Calculated properties

formula & symmetry & system & functional & remark & result & expt. \\
\hline
CuAu-ordered CuInS₂ & P-4m2 & +1.6% biaxial strain in the (001) plane, other dimensions held & HSE & - & theoretical direct gap Eg,dir 1.139 eV; median optical transition energy E_med 6.301 eV; total energy per atom referenced to zero strain 4.113 meV per atom; average in-plane normal stress (+ tensile, − compressive) 2.172 GPa & unstrained CuInS2 (chalcopyrite, I-42d): band gap 1.5 eV (298 K) \\
GaAlPAs & P3m1 & +3% biaxial strain in the (0001) plane & GW (G₀W₀@PBE) & - & theoretical direct gap Eg,dir 1.264 eV & - \\
Rb₂KAu₃Bi₂ & R-3m & +3% shear strain between [0001] and [11-20] & TPSSh & - & theoretical direct gap Eg,dir 1.571 eV & - \\
LiSeAsS & Cm & +0.5% biaxial strain in the (100) plane & HSE & - & theoretical direct gap Eg,dir 0.975 eV; median optical transition energy E_med 1.720 eV & - \\
Pb₄GeS₂Se₃ & R-3m & on the lattice of Pb4SnS2Se3 & HSE & - & theoretical direct gap Eg,dir 0.827 eV & - \\
LiLa₂CuO₂S₂ & P-4m2 & - & vdW-DF-C09 & - & theoretical direct gap Eg,dir 2.200 eV & - \\
Cs₃TaSe₃Te & Cmc2₁ & - & LDA & - & theoretical direct gap Eg,dir 2.023 eV & - \\
C₈H₂₆Al₂N₄ & P-1 & - & r²SCAN+D3(BJ)-ATM & - & theoretical direct gap Eg,dir 4.226 eV & - \\
Mg2AsBiO6 & R3 & on the lattice of Mg2ScBiO6 & HSE & - & theoretical direct gap Eg,dir 3.923 eV; directionally averaged hole effective mass (harmonic mean) 2.191 m_0 & - \\
Li₂AgF₃ & P-3m1 & at 1.5 GPa & GGA-PBEsol & - & theoretical direct gap Eg,dir 2.332 eV & - \\
BiAs₃Se₆ & P2₁/m & +0.75% biaxial strain in the (001) plane & HSE & - & theoretical direct gap Eg,dir 1.252 eV & - \\
Pb₅GeO₈ & P-1 & -1% biaxial strain in the (001) plane & HSE & - & theoretical direct gap Eg,dir 3.491 eV & - \\
CsGeTaS₅ & P-1 & at 3 GPa & HSE & - & theoretical direct gap Eg,dir 1.466 eV & - \\
Si & C2/m & - & GFN1-xTB (tight binding) & - & theoretical direct gap Eg,dir 0.439 eV & Si (Fd-3m): smallest direct gap 3.5 eV (approximate value) \\
C₂H₁₂Ga₂N₂ & P2₁/c & at 0.5 GPa & HSE06+D3 & - & theoretical direct gap Eg,dir 6.061 eV & - \\
GeAs₄S₇ & P-3m1 & - & rev-vdW-DF2 & - & theoretical direct gap Eg,dir 0.605 eV & - \\
AlB₃P₄ & R3m & - & SCAN & - & theoretical direct gap Eg,dir 1.705 eV & - \\
C₂H₄N₂S₂ & P2₁/c & at 1 GPa & DD-r²SCANH & - & theoretical direct gap Eg,dir 4.132 eV & - \\
MgMoN₂ & P6₃mc & - & SCAN & - & theoretical direct gap Eg,dir 1.547 eV & - \\
MgZn₄SSe₄ & R3m & +1.5% biaxial strain in the (10-10) plane, other dimensions held & GW (G₀W₀@r²SCAN) & - & theoretical direct gap Eg,dir 2.665 eV & - \\
RbMg4Sb3 & P4/mmm & +1% uniaxial strain along [001], other dimensions held & AM05 & - & theoretical direct gap Eg,dir 1.149 eV & - \\
stannite Cu₂CdGeSe₄ & - & - & r²SCAN0 & - & theoretical direct gap Eg,dir 1.764 eV & band gap 1.2 eV (tetragonal stannite, single crystal, 300 K, optical absorption) \\
NaBi₂NbSe₆ & C2/m & - & r²SCANh & doubtful & theoretical direct gap Eg,dir 0.734 eV & - \\
HfClI₃ & P6₃mc & - & GW (G₀W₀@r²SCAN) & - & theoretical direct gap Eg,dir 5.723 eV & - \\
Sn₂S₃Se & P3m1 & +2% biaxial strain in the (0001) plane & rev-vdW-DF2 & - & theoretical direct gap Eg,dir 0.840 eV & - \\
Rb₅CuAs₂ & R-3m & on the lattice of Cs5CuAs2 & HSE12s & - & theoretical direct gap Eg,dir 0.836 eV & - \\
SnAsS₃ & C2/m & - & HSE & - & theoretical direct gap Eg,dir 2.152 eV; median optical transition energy E_med 4.625 eV & - \\
Si₃GeC₄ & Amm2 & at 12 GPa & r²SCAN0 & - & theoretical direct gap Eg,dir 4.571 eV & - \\
In₃Ga₂P₂As₃ & Imm2 & -2.4% biaxial strain in the (010) plane & HSE & - & theoretical direct gap Eg,dir 1.061 eV; total energy per atom referenced to zero strain 13.38 meV per atom; average in-plane normal stress (+ tensile, − compressive) -4.029 GPa & - \\
C₉H₃Cl₂NO₂S & C2/c & at 3 GPa & HSE06+D3 & - & theoretical direct gap Eg,dir 3.673 eV & - \\
TeP2O6F2 & P-3 & +1% biaxial strain in the (0001) plane & HSE12s & - & theoretical direct gap Eg,dir 5.155 eV & - \\
C₆H₁₀O₆ & C2 & at 4 GPa & ωB97X & - & theoretical direct gap Eg,dir 11.40 eV & - \\